| Crystal | Symmetry | Case | experiment | Functional | Remark | Result |
|---|---|---|---|---|---|---|
| Zr₂SSeTe₂ | P3m1, No. 156 | under uniaxial strain of +1% in the [11-20] direction | - | r2SCAN+D3(BJ)-ATM | - | theoretical band gap 0.00 eV |
| InAl₄GaN₆ | Cm, No. 8 | - | - | r2SCAN+D3(BJ) | - | energy of formation -1.24 eV per atom |
| Pt2Si | I4/mmm | - | - | r2SCAN | without LO-TO splitting | top optical phonon 333 cm⁻¹ |
| Cd2SeTe | Pmc21 | - | - | Stillinger-Weber (force field) | - | volume 30.7 Å³ per atom |
| Lu₂Al₂GaN₅ | R-3m, No. 166 | uniaxially strained by -3.6% along [1-100], zero transverse strain | - | r2SCAN+D3(BJ)-ATM | - | mean electronic relative permittivity 7.090; long-wavelength refractive index (mean over directions) 2.663 |
| Ta₃Al₅ | Fmm2, No. 42 | - | - | PBEsol | - | energy of formation -0.11 eV per atom |
| ZrCo₂Al | I4/mmm, No. 139 | - | - | r2SCAN | - | theoretical band gap 0.00 eV |
| SrGe₂Br₆ | C2/m, No. 12 | - | - | SCAN+rVV10 | - | volume 31.7 Å³ per atom |
| Na₃MnH₆ | R-3, No. 148 | (11-20) biaxial strain, ε = -3.6% | - | PBEsol+SOC | - | theoretical band gap 0.00 eV |
| Ag₂AlBTe₂Se₂ | C2, No. 5 | - | - | LDA | doubtful | hole mass (harmonic mean over directions) 0.646 m_e |
| YIn₃Sc₄Te₄ | I4mm, No. 107 | - | - | TM | - | density of states within about 0.4 eV of the Fermi level 0.879 states/eV per atom |
| EuMnSbF | Pmmn | at 1.5 GPa | EuMnSbF (P4/nmm) at ambient pressure: volume 21.93 Å³/atom (293 K, diffraction) | PET-OMat-S (machine-learned potential) | doubtful: it relaxed to a cell whose proportions differ from the given one's by over 8% | volume 22.3 Å³ per atom |
| SrCuSeF | P4/nmm, No. 129 | under uniaxial strain of +1% in the [110] direction | - | HISS | without LO-TO splitting | top optical phonon 307 cm⁻¹ |
| SrPtO₃ | Imma, No. 74 | - | - | HSE06 | - | theoretical band gap 1.40 eV |
| Al₃GaPAsSb₂ | Amm2, No. 38 | - | - | r2SCAN+D3(BJ) | - | energy of formation -0.36 eV per atom |
| Ca₂PdRh | Fm-3m, No. 225 | - | - | OFR2 | doubtful | mean Fermi velocity 7.280 10⁵ m/s |